crystal & symmetry & functional & result & expt. \\
\hline
MnSb₂O₆ & No. 150 & HSE06 hybrid DFT & calculated minimum direct energy gap 1.95 eV; calculated E_g (with SOC) 1.96 eV & MnSb2O6 (P321): band gap = 1.78 eV (nanostructure, photoacoustic spectroscopy) \\
NiCu₂PSe₄ & No. 1 & r2SCAN meta-GGA & Cu 3d projected DOS at the Fermi level (states/eV per Cu atom) 0.040; Ni 3d projected DOS at the Fermi level (states/eV per Ni atom) 0.40; P 3p projected DOS at the Fermi level (states/eV per P atom) 0.028; Se 4p projected DOS at the Fermi level (states/eV per Se atom) 0.085 & - \\
Fe2TiCl8 & C2/m & r²SCAN+U+rVV10 & energy separation to the next valence band of the same spin 0.00 eV & - \\
OsBa₂OF₆ & No. 9 & r²SCAN shifted to the HSE06 gap & photon energy hν at the 10 per micron onset of direct absorption 2.45 eV; α_direct at λ = 589 nm 0.00 per μm; ideal solar cell efficiency η (thickness L = 0.5 μm, direct absorption) 13.4 % & - \\